{"compound": "Cs2KTiF6", "space_group": "Fm-3m", "method": "rSCAN", "remark": "doubtful: the cells may be in different spin or electronic states, so their differences needn't come from the stated change", "density of states within about 0.2 eV of the Fermi level [states/eV per atom]": 0.827}
{"compound": "ordered Hf0.2Ti0.8S2", "space_group": "P-3m1", "system": "under biaxial strain of -1.5% in the (0001) plane", "method": "rev-vdW-DF2", "volume [Å³ per atom]": 19.1}
{"compound": "Ru2Co3Ni2", "space_group": "R3m", "method": "SevenNet-0 (machine-learned potential)", "remark": "not the ground state", "energy of formation [eV per atom]": 0.14}
{"compound": "CsReCl6", "space_group": "R-3m", "system": "pressurized to 2 GPa", "method": "PBEsol", "volume [Å³ per atom]": 26.6}
{"compound": "PdTe5", "space_group": "C2/m", "system": "under biaxial strain of -2% in the (001) plane", "method": "rSCAN", "calculated band gap [eV]": 0.00}
{"compound": "C4H12CuN2O6", "space_group": "C2/c", "method": "rVV10", "lowest optical phonon at the zone centre (negative if imaginary) [cm⁻¹]": 50.63}
{"compound": "ordered Zn0.75Hg0.25Se0.5Te0.5", "space_group": "Amm2", "method": "PBEsol", "onset of strong absorption (10 per μm) [eV]": 1.913, "reflectance at 589 nm [%]": 33.81, "refractive index at 589 nm": 3.594, "extinction coefficient at 589 nm": 0.783, "refractive index at 193 nm": 1.754, "extinction coefficient at 193 nm": 2.380}
{"compound": "Hf5SSe9", "space_group": "P3m1", "method": "LDA", "mean electron mass [electron masses]": 0.44}
{"compound": "VFe5S8", "space_group": "Pm", "system": "pressurized to 20 GPa", "method": "r2SCAN", "longest distance from V to its first shell of neighbours [Å]": 2.264, "change in volume [%]": -16.54}
{"compound": "ordered Sn0.5Ge0.5Pb2", "space_group": "P-3m1", "method": "r2SCAN", "lattice constant a [Å]": 4.675, "lattice constant c [Å]": 23.65, "density [g/cm³]": 7.567, "mean distance to the nearest neighbour [Å]": 2.859, "shortest distance from Pb to its first shell of neighbours [Å]": 2.753, "longest distance from Pb to its first shell of neighbours [Å]": 2.980}
{"compound": "Zn2Pb5S5Se2", "space_group": "Cm", "method": "PBEsol", "volume [Å³ per atom]": 25.7}
{"compound": "Ge2H12B2N2", "space_group": "P2_1/c", "system": "pressurized to 1 GPa", "method": "evGW0@PBEsol", "calculated band gap [eV]": 5.88}
{"compound": "PbCdSeTe", "space_group": "P3m1", "method": "PET-OMAD-S (machine-learned potential)", "elastic constant C11 [GPa]": 43.69, "elastic constant C12 [GPa]": 23.13, "elastic constant C13 [GPa]": 20.53, "elastic constant C33 [GPa]": 48.94, "elastic constant C44 [GPa]": -20.12}
{"compound": "ordered Cd0.8Zn0.2S0.2Te0.8", "space_group": "Cm", "method": "vdW-DF", "hole mass (harmonic mean over directions) [m_e]": 0.136}
{"compound": "MnCu4Al5", "space_group": "P4/mmm", "system": "under biaxial strain of -1.5% in the (100) plane", "method": "r2SCAN", "calculated band gap [eV]": 0.00}
{"compound": "fcc tin", "lab value": "Sn (I41/amd): volume 27.06 Å³/atom (298 K, diffraction)", "method": "PBEsol", "remark": "doubtful: the k-mesh, or the interpolation on it, may be too coarse", "volume [Å³ per atom]": 26.4}
{"compound": "CaLi4Sb2", "space_group": "R-3m", "method": "r2SCAN", "calculated smallest direct gap [eV]": 2.024}
{"compound": "Sr2CoN2O8", "space_group": "C2/m", "method": "PBEsol+DMFT", "largest lasting moment of a d shell in the paramagnet [μB]": 2.870, "largest instantaneous moment of a d shell [μB]": 2.899}
{"compound": "BaSr2AlO4F", "space_group": "I4/mcm", "system": "under biaxial strain of -2.4% in the (110) plane", "method": "rMS-RPBEl", "calculated smallest direct gap [eV]": 4.970}
{"compound": "Li2HgSiSSe3", "space_group": "Cm", "method": "HSE06", "volume [Å³ per atom]": 23.1}
{"compound": "As2OS2", "space_group": "C2/m", "method": "MACE-MPA-0+D3(BJ) (machine-learned potential)", "lowest optical phonon at the zone centre (negative if imaginary) [cm⁻¹]": -120.2}
{"compound": "plutonium trichloride (PuCl3)", "space_group": "P6_3/m", "method": "PBEsol+SOC", "remark": "doubtful", "density of states within about 0.2 eV of the Fermi level [states/eV per atom]": 1.956}
{"compound": "Mg2Sc2Pt3", "space_group": "R-3m", "system": "under biaxial strain of +1.5% in the (0001) plane", "method": "r2SCAN", "volume [Å³ per atom]": 18.8}
{"compound": "Na4Cr3NiO8", "space_group": "P2/m", "method": "PBE+U", "lattice constant a [Å]": 5.245, "lattice constant b [Å]": 6.068, "lattice constant c [Å]": 5.642, "β of the conventional cell [°]": 108.2}
{"compound": "SrCu2GeS4", "space_group": "P3_221", "lab value": "SrCu2GeS4 (P32): volume 20.81 Å³/atom (diffraction)", "method": "MS0", "volume [Å³ per atom]": 20.7}
{"compound": "C6H10Cl4N4Ni", "space_group": "P-1", "method": "r2SCAN+D3(BJ)", "energy of formation [eV per atom]": -0.28}
{"compound": "Cr4Al11", "space_group": "P-1", "system": "+3.6% [100] uniaxial strain", "method": "PBEsol", "density of states within about 0.4 eV of the Fermi level [states/eV per atom]": 0.549, "spin polarisation near the Fermi level [%]": -26.70, "largest spin moment on one atom [μB]": 1.605, "energy relative to the unstrained cell [meV/atom]": 9.828, "uniaxial stress, positive in tension [GPa]": 6.162}
{"compound": "Ag2Al3", "space_group": "P-3m1", "method": "WC", "density of states within about 0.2 eV of the Fermi level [states/eV per atom]": 0.327}
{"compound": "TaCo6Cu", "space_group": "P4/mmm", "system": "+3% uniaxial strain along [001], other dimensions held", "method": "MACE-MPA-0 (machine-learned potential)", "energy relative to the unstrained cell [meV/atom]": 8.232, "uniaxial stress, positive in tension [GPa]": 7.782}
{"compound": "Ba2InBiO6", "space_group": "P4/mmm", "system": "ordered, space group P4/mmm, 67% unlike pairs", "method": "HSE06", "calculated band gap [eV]": 0.40}
{"compound": "PdPtSi2", "space_group": "P4mm", "system": "-1% [100] uniaxial strain", "method": "revTPSS", "density of states within about 0.2 eV of the Fermi level [states/eV per atom]": 0.207, "mean Fermi velocity [10⁵ m/s]": 6.930}
{"compound": "HfPt6Ag", "space_group": "Cmmm", "system": "Cmmm site ordering", "method": "PBEsol", "energy of formation [eV per atom]": -0.54}